DFT results

## hexagonal intermetallic Pd<sub>3</sub>Au in P6<sub>3</sub>/mmc
r²SCAN results
formation energy: -0.03 eV per atom

## monoclinic CsZr<sub>4</sub>O<sub>3</sub>N<sub>3</sub> in P2<sub>1</sub>/m
r²SCAN results
formation energy: -2.41 eV per atom

## monoclinic NaGdI<sub>4</sub> (sodium gadolinium iodide) in P2/m
r²SCAN results
formation energy: -1.54 eV per atom

## tetragonal Si<sub>2</sub>BP in I-42d
r²SCAN+rVV10 results
formation energy: -0.21 eV per atom

## monoclinic Li<sub>2</sub>Sr<sub>3</sub>Y<sub>2</sub>Mg<sub>11</sub>N<sub>12</sub> in C2/m
r²SCAN results
formation energy: -0.95 eV per atom

## orthorhombic CuTiRuO<sub>6</sub> (copper titanium ruthenium oxide) in Cmmm
r²SCANh results
formation energy: -1.62 eV per atom

## TaNbC2 in Fd-3m
r²SCAN results
formation energy: -0.67 eV per atom

## orthorhombic GeAs<sub>2</sub>Te<sub>5</sub> in Pnma
PBEsol results
formation energy: 0.04 eV per atom

## trigonal Ti<sub>4</sub>Cd<sub>2</sub>AlC<sub>2</sub>Bi in P-3m1
r²SCAN+rVV10 results
formation energy: -0.58 eV per atom

## orthorhombic Ir<sub>4</sub>SnSb<sub>3</sub> (iridium tin antimonide) in Pmm2
r²SCAN results
formation energy: -0.25 eV per atom

## triclinic Ag<sub>15</sub>InAl<sub>16</sub>Se<sub>24</sub>S<sub>8</sub> in P1
r²SCANh results
formation energy: -0.79 eV per atom

## BeAl2SiN4 in I-4
r²SCAN results
formation energy: -1.48 eV per atom

## Ag3ZnIn in P-1
r²SCAN results
formation energy: -0.02 eV per atom

## triclinic Ba<sub>15</sub>Lu<sub>15</sub>ScIr<sub>4</sub>O<sub>45</sub> in P1
r²SCAN results
formation energy: -3.12 eV per atom

## KAl3O5 in P212121
r²SCAN results
formation energy: -3.06 eV per atom

## orthorhombic Hf<sub>2</sub>ZrPbB<sub>5</sub> (hafnium zirconium lead boride) in Cmmm
r²SCAN results
formation energy: -0.88 eV per atom

## trigonal Y<sub>2</sub>In<sub>4</sub>O<sub>9</sub> (yttrium indium oxide) in P-3c1
r²SCAN results
formation energy: -2.48 eV per atom

## orthorhombic Rb<sub>2</sub>BiSb (rubidium bismuth antimonide) in P2<sub>1</sub>2<sub>1</sub>2<sub>1</sub>
r²SCAN+rVV10 results
formation energy: -0.52 eV per atom

## AuHf30SbC15TeBr28 in Cm
r²SCAN results
formation energy: -1.28 eV per atom

## hexagonal SrAlSbO in P6<sub>3</sub>mc
r²SCAN+rVV10 results
formation energy: -1.88 eV per atom

## trigonal Y<sub>4</sub>(P<sub>2</sub>Se<sub>6</sub>)<sub>3</sub> in P321
HSE06 results
formation energy: -0.85 eV per atom

## α-TiO
r²SCAN results
formation energy: -2.75 eV per atom
experiment: formation enthalpy = -542.6 kJ/mol (298 K, Kubaschewski thermochemical tables)

## tetragonal ordered Mg<sub>0.5</sub>Zn<sub>0.5</sub>Te in I-42d
r²SCAN results
formation energy: -0.80 eV per atom

## orthorhombic ReRuAlSi<sub>2</sub> (rhenium ruthenium aluminum silicide) in Cmcm
r²SCAN results
formation energy: -0.62 eV per atom